Computed values

With PET-OMat-S+D3(BJ) (machine-learned potential), we obtain for C₁₇H₁₅NO₄ in No. 1 a volume of 9.2 Å³/atom. As measured, it has a volume of 10.02 Å³/atom (293 K, diffraction).

With AM05, we obtain for TiPtPb in F-43m a volume of 20.6 Å³/atom.

With PBEsol, we obtain for CuZn7 in Fm-3m a volume of 13.6 Å³/atom.

Calculations on ordered In₀.₆₂₅Ga₀.₃₇₅As in No. 25 (Pmm2 ordering, 38% unlike pairs) with r²SCAN yield a volume of 26.3 Å³/atom.

Calculations on C₆H₇N₃OS in No. 14 with PET-OMAD-S+D3(BJ) (machine-learned potential) yield a volume of 10.1 Å³/atom. Experiment gives it a volume of 10.88 Å³/atom (293 K, diffraction).

With r²SCAN, we obtain for PbGaV₄ in No. 123 a volume of 15.2 Å³/atom.

Calculations on wurtzite-stannite CZTS (-1.2% equibiaxial strain in (010)) with SevenNet-l3i5 (machine-learned potential) yield a volume of 20.1 Å³/atom. In experiments on unstrained Cu2ZnSnS4 (I-4), the volume is 20.02 Å³/atom (293 K, diffraction).

With SCAN, we obtain for InAgAuCo in No. 119 (at a pressure of 6 GPa) a volume of 16.0 Å³/atom.

Calculations on AgRh₃La₂ in No. 166 with vdW-DF3-opt1 yield a volume of 19.2 Å³/atom.

Calculations on zinc sulfide (ZnS) in No. 156 (at a pressure of 6 GPa) with r²SCAN yield a volume of 18.3 Å³/atom. As measured, ZnS (4-layer polytype, P63mc) at ambient pressure has a volume of 19.81 Å³/atom (diffraction).

With AM05, we obtain for ordered AgInS₁.₅Te₀.₅ in No. 5 a volume of 26.4 Å³/atom.

With r²SCAN, we obtain for Al₂CuNi in No. 67 a volume of 12.4 Å³/atom.